AlBAs₂, nanosheet; PET-OMat-S (machine-learned potential) (remark: without LO-TO splitting); highest phonon wavenumber at q = 0 (without LO–TO splitting): 748 cm⁻¹
AuGaSe2 (C2/m); PET-MAD-S 1.6 (machine-learned potential) (remark: doubtful: it relaxed to a cell whose proportions differ from the given one's by over 8%; without LO-TO splitting); highest phonon wavenumber at q = 0 (without LO–TO splitting): 206 cm⁻¹
TaNb2Bi3 (Cm); PBE (remark: without LO-TO splitting); highest phonon wavenumber at q = 0 (without LO–TO splitting): 202 cm⁻¹
rutile MgF2 (P42/mnm), -1% biaxial strain in the (001) plane; PBEsol (remark: without LO-TO splitting); highest phonon wavenumber at q = 0 (without LO–TO splitting): 520 cm⁻¹ [lab value: unstrained MgF2 (rutile, P42/mnm): highest zone-centre phonon 511.2 cm⁻¹ (single crystal, 300 K, Raman spectroscopy)]
SnHf₂SiO₈ (Cmm2); PBE (remark: without LO-TO splitting); highest phonon wavenumber at q = 0 (without LO–TO splitting): 790 cm⁻¹
hexagonal CdSe; PBEsol (remark: without LO-TO splitting); highest phonon wavenumber at q = 0 (without LO–TO splitting): 185 cm⁻¹
zinc-blende CuCl (F4̄3m); r²SCAN (remark: without LO-TO splitting); highest phonon wavenumber at q = 0 (without LO–TO splitting): 156 cm⁻¹ [lab value: highest zone-centre phonon 173 cm⁻¹ (single crystal, 80 K, Raman)]
SnF₂ (Fm3̄m); LDA (remark: without LO-TO splitting); highest phonon wavenumber at q = 0 (without LO–TO splitting): 236 cm⁻¹
NiPdIr₂Si₄ (Pm); SevenNet-0 (machine-learned potential) (remark: doubtful: it relaxed to a cell whose proportions differ from the given one's by over 8%; without LO-TO splitting); highest phonon wavenumber at q = 0 (without LO–TO splitting): 380 cm⁻¹
GaAlNP (Pm), sheared by +1.5% between the [001] and [100] axes; PBE (remark: without LO-TO splitting); highest phonon wavenumber at q = 0 (without LO–TO splitting): 656 cm⁻¹
InGaS2 (P-3m1), on the lattice of InGaSe2; PBE+D3(BJ) (remark: without LO-TO splitting); highest phonon wavenumber at q = 0 (without LO–TO splitting): 290 cm⁻¹
Hg₂Cd₂S₃Se (P3m1); r²SCAN (remark: without LO-TO splitting); highest phonon wavenumber at q = 0 (without LO–TO splitting): 287 cm⁻¹
WSSe, nanosheet, biaxial in-plane strain ε = -2%; PBEsol (remark: without LO-TO splitting); highest phonon wavenumber at q = 0 (without LO–TO splitting): 427 cm⁻¹
Ti₂SnCaO₆ (Pmm2); MACE-MPA-0 (machine-learned potential) (remark: without LO-TO splitting); highest phonon wavenumber at q = 0 (without LO–TO splitting): 804 cm⁻¹
α-Ti (P6₃/mmc), uniaxial ε_[11̄00] = +1.5%, ε_⊥ = 0; GFN1-xTB (tight binding) (remark: without LO-TO splitting); highest phonon wavenumber at q = 0 (without LO–TO splitting): 302 cm⁻¹
ordered CdSe₀.₅Te₀.₅ (R3m); r²SCAN (remark: without LO-TO splitting); highest phonon wavenumber at q = 0 (without LO–TO splitting): 174 cm⁻¹
GaAlP2 (P3m1); PBE (remark: without LO-TO splitting); highest phonon wavenumber at q = 0 (without LO–TO splitting): 425 cm⁻¹
CuCdB₄H₁₆ (Cmm2); PET-OMat-S (machine-learned potential) (remark: without LO-TO splitting); highest phonon wavenumber at q = 0 (without LO–TO splitting): 2580 cm⁻¹
NaCuSe (P4/nmm), -2.4% uniaxial strain along [110]; RPBE (remark: without LO-TO splitting); highest phonon wavenumber at q = 0 (without LO–TO splitting): 194 cm⁻¹
SnZrSi₂O₈ (Pm); SevenNet-l3i5 (machine-learned potential) (remark: without LO-TO splitting); highest phonon wavenumber at q = 0 (without LO–TO splitting): 1080 cm⁻¹
InSb (P6₃mc), lattice fixed to that of GaSb; BLYP (remark: without LO-TO splitting); highest phonon wavenumber at q = 0 (without LO–TO splitting): 199 cm⁻¹ [lab value: unstrained InSb (zincblende, F-43m): highest zone-centre phonon 179.6 cm⁻¹ (300 K, polarized micro-Raman)]
Al4TeSeS2 (P3m1); PBE+D3(BJ) (remark: without LO-TO splitting); highest phonon wavenumber at q = 0 (without LO–TO splitting): 468 cm⁻¹
Ba2RuSnO6 (P4/mmm); SevenNet-l3i5 (machine-learned potential) (remark: without LO-TO splitting); highest phonon wavenumber at q = 0 (without LO–TO splitting): 635 cm⁻¹
H₂SnMoO₆ (R3̄); PET-OMAD-S (machine-learned potential) (remark: without LO-TO splitting); highest phonon wavenumber at q = 0 (without LO–TO splitting): 1318 cm⁻¹
TiNF (F4̄3m), lattice fixed to that of HfNF; PBEsol (remark: without LO-TO splitting); highest phonon wavenumber at q = 0 (without LO–TO splitting): 413 cm⁻¹
InAl2Bi3 (P3m1); PBEsol (remark: without LO-TO splitting); highest phonon wavenumber at q = 0 (without LO–TO splitting): 284 cm⁻¹
Sc2YLuO6 (Pm); MACE-MPA-0 (machine-learned potential) (remark: without LO-TO splitting); highest phonon wavenumber at q = 0 (without LO–TO splitting): 573 cm⁻¹
W₃Ta (Pm3̄n); EAM (force field) (remark: without LO-TO splitting); highest phonon wavenumber at q = 0 (without LO–TO splitting): 280 cm⁻¹
zinc-blende InP (F4̄3m); PBEsol (remark: without LO-TO splitting); highest phonon wavenumber at q = 0 (without LO–TO splitting): 296 cm⁻¹ [lab value: highest zone-centre phonon 308.2 cm⁻¹ (zincblende, 4.2 K, quoted from earlier work)]
ZnNaP (P6₃mc), lattice fixed to that of NaSnP; PET-MAD-S 1.6 (machine-learned potential) (remark: without LO-TO splitting); highest phonon wavenumber at q = 0 (without LO–TO splitting): 376 cm⁻¹
Zn₂PCl (P6̄m2); SevenNet-l3i5 (machine-learned potential) (remark: without LO-TO splitting); highest phonon wavenumber at q = 0 (without LO–TO splitting): 246 cm⁻¹
Ge₅HfN₈ (Pm); PET-OMat-S (machine-learned potential) (remark: without LO-TO splitting); highest phonon wavenumber at q = 0 (without LO–TO splitting): 911 cm⁻¹